Simulation summary

formula, symmetry, case, method, remark, maximum zone-center phonon frequency (no LO-TO splitting) [1/cm], measured
ordered Ge0.2Si0.8C, "I-4, no. 82", -, DFT-PBEsol, without LO-TO splitting, 843, -
Li1 O6 Pb2 Re1, "Fm-3m, no. 225", -, MACE-MPA-0 (machine-learned potential), without LO-TO splitting, 795, -
Be1 Hg2, "Amm2, no. 38", -, PET-MAD-S 1.6 (machine-learned potential), without LO-TO splitting, 404, -
indium monosulfide, -, ultrathin sheet, DFT-PBEsol, without LO-TO splitting, 291, -
zincblende zinc(II) sulfide, "F-43m, no. 216", -, BLYP, without LO-TO splitting, 243, highest zone-centre phonon = 276.9 cm⁻¹ (inelastic neutron scattering at room temperature)
rocksalt magnesium selenide, "Fm-3m, no. 225", -, DFT-PBEsol, without LO-TO splitting, 190, -
H2 Li2 O1 S1, "Pm, no. 6", -, SevenNet-l3i5+D3(BJ) (machine-learned potential), without LO-TO splitting, 3711, -
1T-hafnium diselenide, "P-3m1, no. 164", "+1% (0001) biaxial strain, out-of-plane dimension fixed", vdW-DF2, without LO-TO splitting, 191, -
zincblende mercuric selenide, "F-43m, no. 216", -, PBEsol+D3, without LO-TO splitting, 137, highest zone-centre phonon = 132 cm⁻¹ (far-infrared reflectivity)
O2 Pb1 Te1 Ti1, "P4mm, no. 99", -, SevenNet-l3i5 (machine-learned potential), without LO-TO splitting, 391, -
Al2 In1 N4 Y1, "R3m, no. 160", -, PET-OMAD-S+D3(BJ) (machine-learned potential), without LO-TO splitting, 704, -
MgZnTe2, P-4m2, -, MACE-MPA-0 (machine-learned potential), without LO-TO splitting, 250, -